{"formula": "Hf7SiC2N2", "sg": "Pmm2", "xc": "DFT-PBEsol", "formation energy [eV/atom]": -0.8}
{"formula": "oxalonitrile", "sg": "Pbca", "xc": "DFT (LDA)", "remark": "doubtful: the cell may not be fully relaxed", "electron effective mass [m_e]": 2.40}
{"formula": "Ge4SnO5", "sg": "I4", "xc": "DFT-PBEsol", "volume [Å³/atom]": 14}
{"formula": "ordered Hg0.5Cd0.5Se0.5Te0.5", "sg": "P-4m2", "case": "Pmm2-ordered, unlike-pair fraction 33%", "xc": "hybrid DFT (HSE06)", "calculated band gap [eV]": 0.5}
{"formula": "Ni4Cu3", "sg": "I4/mmm", "xc": "MS-B86bl", "calculated band gap [eV]": 0.0}
{"formula": "Ti2TaMoC3", "sg": "P-1", "case": "P-1 order with 80% unlike pairs", "xc": "r2SCAN+D3(BJ)-ATM", "density of states within about 0.4 eV of the Fermi level [states/eV per atom]": 0.416}
{"formula": "Ti6AgAu", "sg": "Pm-3", "xc": "PET-MAD-S 1.6 (machine-learned potential)", "volume [Å³/atom]": 17}
{"formula": "Zr6FeCu5", "sg": "Immm", "xc": "DFT-PBEsol", "volume [Å³/atom]": 17}
{"formula": "MnIr2Zn", "sg": "P4/mmm", "xc": "LDA (VWN)", "remark": "not the ground state; doubtful", "magnetic moment [μB/atom]": 0.0}
{"formula": "iridium(IV) selenide", "sg": "P42/mnm", "xc": "DFT-PBEsol", "formation energy [eV/atom]": -0.1}
{"formula": "wurtzite InSb", "sg": "P63mc", "xc": "hybrid DFT (HSE06)", "remark": "doubtful: it includes the strain energy of another functional's geometry", "formation energy [eV/atom]": -0.2, "observed": "InSb (F-43m): formation enthalpy -31.13 kJ/mol (298 K)"}
{"formula": "MnGaNO", "sg": "Pca21", "xc": "LDA+U", "remark": "not the ground state", "magnetic moment [μB/atom]": 1.2}
{"formula": "Mg3Pd4In2", "sg": "P-3m1", "xc": "HSEsol", "density of states within about 0.2 eV of the Fermi level [states/eV per atom]": 0.285}
{"formula": "CrPt5", "sg": "P4/mmm", "case": "(001) in-plane biaxial strain of +0.5%", "xc": "PBEsol+SOC", "remark": "doubtful: the run may have ended in a false, metastable or unconverged electronic or spin state", "magnetic moment [μB/atom]": 0.0}
{"formula": "Sc3VCo4", "sg": "P4/mmm", "xc": "SevenNet-0 (machine-learned potential)", "elastic constant C44 [GPa]": 47.43, "Poisson's ratio (Hill average)": 0.374, "longitudinal speed of sound in a polycrystal [km/s]": 6.084, "transverse speed of sound in a polycrystal [km/s]": 2.732, "elastic Debye temperature [K]": 377.8}
{"formula": "Co2Pt2NiAl5", "sg": "Amm2", "case": "+1.2% strain applied along the [010] axis", "xc": "hybrid DFT (HSE06)", "remark": "doubtful", "largest spin moment on one atom [μB]": 1.350}
{"formula": "Cs4RbLiO2Se", "sg": "P4/mmm", "xc": "SevenNet-l3i5 (machine-learned potential)", "shear modulus (Hill average) [GPa]": 7.04, "Young's modulus (Hill average) [GPa]": 18.74, "elastic constant C11 [GPa]": 31.78, "elastic constant C12 [GPa]": 11.01, "elastic constant C13 [GPa]": 13.33, "elastic constant C33 [GPa]": 27.93}
{"formula": "NpCuS2", "sg": "P21/c", "xc": "DFT (LDA)", "calculated band gap [eV]": 0.0}
{"formula": "Sc3Ti5N8", "sg": "R-3m", "case": "+2% strain along the [1-100] axis, no transverse cell relaxation", "xc": "DFT (r2SCAN)", "mean distance to the nearest neighbour [Å]": 2.152, "shortest distance from Sc to its first shell of neighbours [Å]": 2.212, "longest distance from Sc to its first shell of neighbours [Å]": 2.234}
{"formula": "HfV8Mo2W", "sg": "P3m1", "xc": "optPBE-vdW", "density of states within about 0.4 eV of the Fermi level [states/eV per atom]": 0.836}
{"formula": "CoPd", "sg": "Pm-3m", "case": "on the lattice of CoNi", "xc": "SCAN", "magnetic moment [μB/atom]": 1.1, "observed": "unstrained CoPd (alloy, Fm-3m): saturation moment per atom 1.165 μB (magnetic induction)"}
{"formula": "HfPd2Se6", "sg": "C2/m", "case": "(010) in-plane biaxial strain of +1%", "xc": "DFT (r2SCAN)", "remark": "doubtful: the gap is so narrow that the bands may be crossed or inverted", "calculated smallest direct gap [eV]": 0.664}
{"formula": "Ba3SrTaNbO9", "sg": "P3m1", "case": "+2% biaxial strain in the (0001) plane", "xc": "MACE-MPA-0 (machine-learned potential)", "energy relative to the unstrained cell [meV/atom]": 6.620, "mean in-plane stress, positive in tension [GPa]": 3.217}
{"formula": "RhCu2Al3", "sg": "P-3m1", "xc": "PET-OMat-S (machine-learned potential)", "bulk modulus [GPa]": 141}
{"formula": "C24H18NPS", "sg": "P-1", "case": "external pressure of 2 GPa", "xc": "HSE06+D3(BJ)", "calculated smallest direct gap [eV]": 3.602, "hole mass (harmonic mean over directions) [m_e]": 3.648}
{"formula": "BaSnO2", "sg": "Pmmn", "xc": "sX-LDA", "calculated smallest direct gap [eV]": 1.788, "median energy of the optical transitions [eV]": 6.062}
{"formula": "Y5NiSe4", "sg": "I4/m", "case": "+2.4% biaxial strain in the (001) plane", "xc": "r2SCAN+rVV10", "density of states within about 0.2 eV of the Fermi level [states/eV per atom]": 0.720, "energy relative to the unstrained cell [meV/atom]": 13.94, "mean in-plane stress, positive in tension [GPa]": 3.589}
{"formula": "PbZn5S4Te2", "sg": "R3", "xc": "DFT-PBEsol", "hole mass (harmonic mean over directions) [m_e]": 0.440, "median energy of the optical transitions [eV]": 4.722}
{"formula": "Ca2ZrPdO6", "sg": "Fm-3m", "xc": "DFT-PBEsol", "lowest optical phonon at the zone centre (negative if imaginary) [cm⁻¹]": -218.8, "mean electronic relative permittivity": 6.162, "long-wavelength refractive index (mean over directions)": 2.482, "birefringence (extraordinary less ordinary index)": 0.000}
{"formula": "Na2H11PO8", "sg": "Pmn21", "case": "+1.5% uniaxial strain along [100]", "xc": "r2SCAN+D3(BJ)", "volume [Å³/atom]": 9, "observed": "unstrained Na2H11PO8 (Pmn21): volume 9.40 Å³/atom (diffraction)"}
{"formula": "Pt2CoPdNi4Si4", "sg": "Fmm2", "xc": "hybrid DFT (HSE06)", "calculated band gap [eV]": 0.0}
{"formula": "C6H10Se6", "sg": "C2", "case": "external pressure of 6 GPa", "xc": "HSE12", "calculated smallest direct gap [eV]": 2.237}